Computed values

Calculations on MoSTe (Pnma) with HSE06+D3(BJ) yield a computed max. energy gap near E$_F$ of 1.075 eV and a computed HOMO-LUMO gap of 1.075 eV.
With HSE06, we obtain for Ag3BrI2 (Imm2) a computed band gap of 2.4 eV.
Calculations on an arsenic substitutional on sulfur (As$_\text{S}$) (site 3 of 3) in orthorhombic ordered PbS$_{0.75}$Se$_{0.25}$ (Cmmm) (1 out of 12) with PBEsol yield a computed HOMO-LUMO gap of 0.000 eV.
Calculations on Y3Pt2AgIn3 (P-62m) with r2SCAN yield a lattice parameter a of 7.746 Å, a lattice parameter c of 3.816 Å, a density ρ of 9.288 g/cc, an average nearest-neighbor distance of 2.893 Å and a shortest interatomic distance of 2.806 Å.
Calculations on Rh2CoSb (I4/mmm) with PBEsol+SOC yield an average DOS within approximately ±0.2 eV of the Fermi level of 0.616 states/eV per atom, a maximum spin magnetic moment on a single atom of 1.619 μB and a magnitude of the largest atomic orbital magnetic moment of 0.145 μB. In the lab, it shows an ordered moment of 2.24 μB (tetragonal D022 Heusler, single crystal, for Co, 10 K, single-crystal neutron diffraction).
Calculations on triclinic As$_4$S$_3$O (P1) with rVV10 (remark: doubtful: the cell and its end members may not have kept one structure) yield an excess enthalpy over a mechanical mixture of C2/m AsS and C2/m AsO of 16.19 meV atom⁻¹.
With PBEsol, we obtain for rhombohedral PtNi$_2$Ge$_4$(0001) surface (R-3m) (16.9 Å thin film) an electron work function of 4.2 eV.
With r2SCAN, we obtain for the (11-20) surface of GaAlPAs (P3m1) (7.8 Å film) a surface energy of 0.8 J/m².
Calculations on an arsenic substitutional on selenium (As$_\text{Se}$) (site 2 of 4) in trigonal In$_3$Ga$_5$Se$_4$S$_4$ (P3m1) (1 out of 12) with r2SCAN+D3(BJ) yield a lattice parameter a of 3.749 Å, a lattice parameter c of 32.41 Å, an average distance from the dopant site to its 3 nearest neighbors of 2.605 Å and an atomic volume change ΔΩ/Ω$_0$ of -0.420 %.
With r2SCAN, we obtain for monoclinic In$_2$Ga$_2$Al$_3$As$_7$ (Cm) a computed max. energy gap near E$_F$ of 0.744 eV and a computed HOMO-LUMO gap of 0.744 eV.
Calculations on a neutral silicon-site vacancy (V$_\text{Si}$) (next to 3 Ni, 6 Si and 1 Ti) in rhombohedral Ti$_2$CoNi$_2$Si$_{10}$ (R-3m) (simulation box of 45 atoms) with r2SCAN yield an average DOS within approximately ±0.4 eV of the Fermi level of 0.328 states/eV per atom.
Calculations on neutral antisite gallium on the magnesium sublattice (Ga$_\text{Mg}$) in tetragonal Mg$_4$LaGa$_3$ (P4/mmm) (32-atom supercell, referenced to the pure elements) with OFR2 (remark: doubtful: it includes the strain energy of another functional's geometry) yield a formation energy of 0.0 eV.
With HSE06, we obtain for the (001) surface of RbLiBr2 (Immm) (7.7 Å film) an electron affinity of 2.0 eV.
Calculations on a bromine substitutional on selenium (Br$_\text{Se}$) in monoclinic ordered GeSe$_{0.25}$Te$_{0.75}$ (Cm) (1 out of 4) with PBEsol yield a computed max. energy gap near E$_F$ of 0.373 eV and a computed HOMO-LUMO gap of 0.000 eV.
With HSE06, we obtain for a niobium substitutional on tin (Nb$_\text{Sn}$) in fluorite-type PtSn$_2$ (Fm-3m) (1 out of 16) (remark: doubtful) a ΔE$_{sub}$ of 0.2 eV.
With MS-B86bl, we obtain for a mercury substitutional on gold (Hg$_\text{Au}$) in rhombohedral Pd$_3$AuBi$_6$Sb$_2$ (R-3) (1 out of 4) an average DOS within approximately ±0.4 eV of the Fermi level of 0.443 states/eV per atom.
With HSE06, we obtain for tetragonal SrAg$_2$GaS$_4$(100) surface (I-42m) (16.8 Å thin film) (remark: doubtful: it includes the strain energy of another functional's geometry) a surface energy of 0.4 J/m².
With r2SCAN, we obtain for monoclinic VSi$_2$O$_6$(001) surface (C2/c) (5.0 Å thin film) an E$_{vac}$ − E$_{VBM}$ of 6.0 eV.
With HSE06, we obtain for cubic Zr$_3$InB (Pm-3m) a ΔH$_f$ of -0.5 eV/atom.
With PET-MAD-S 1.6 (machine-learned potential), we obtain for monoclinic Zr$_3$Se$_4$ (C2/m) an arithmetic mean of the Voigt and Reuss shear moduli of 33.96 GPa, a VRH Young's modulus of 88.70 GPa, a Poisson's ratio from the Hill-averaged bulk and shear moduli of 0.306, a speed of sound (longitudinal, polycrystalline) of 4.472 km s⁻¹, a transverse sound velocity v$_t$ of the polycrystalline aggregate of 2.364 km s⁻¹ and a Debye temperature (elastic) of 276.6 K.
Calculations on In substituting for Si in A15 Mo3Si (Pm-3n) (1 in 8) with r2SCAN yield a ΔE$_{sub}$ of 2.0 eV.
With rev-vdW-DF2, we obtain for a sheet of 1T-CrTe2 (P-3m1) (1 layer) an average DOS within approximately ±0.2 eV of the Fermi level of 0.677 states/eV per atom, a spin polarization near the Fermi level of 70.16 % and a maximum spin magnetic moment on a single atom of 2.643 μB.
With rev-vdW-DF2, we obtain for Ti2Zr2Se7Te (Pm) an average DOS within approximately ±0.4 eV of the Fermi level of 0.315 states/eV per atom.
With LDA, we obtain for the (10-10) surface of HfPtAl (P-62m) (18.4 Å film) an electron work function of 4.3 eV.
With PBEsol, we obtain for the (100) surface of Zr2Rh2In (P4/mbm) (7.5 Å film) an electron work function of 3.6 eV.
Calculations on Cd1 Ge1 K2 S3 Se1 (Cm) with PET-OMat-S (machine-learned potential) yield an incompressibility of 22 GPa.
Calculations on monoclinic Cu$_2$ZnGa$_2$Se$_5$ (Cm) with LDA yield a ΔH$_f$ of -0.5 eV/atom.
Calculations on monoclinic Sr$_2$ZnNP (P2$_1$/m) with r2SCAN yield a ΔH$_f$ of -1.0 eV/atom.
Calculations on RuAl8 (I4/mmm) with r2SCAN+SOC yield a ΔH$_f$ of -0.2 eV/atom.
With HSEsol, we obtain for the (100) surface of Tl5Br4I (C2/m) (13.5 Å film) an E$_{vac}$ − E$_{VBM}$ of 6.0 eV.
Calculations on LuIrSn (P-62m) with optB88-vdW yield an average DOS within approximately ±0.2 eV of the Fermi level of 0.557 states/eV per atom.
With HSE06, we obtain for neutral interstitial copper (Cu$_\text{i}$) in monoclinic Ga$_4$Al$_2$PAs$_5$ (Pm) (simulation box of 24 atoms) a computed max. energy gap near E$_F$ of 1.510 eV and a computed HOMO-LUMO gap of 0.000 eV.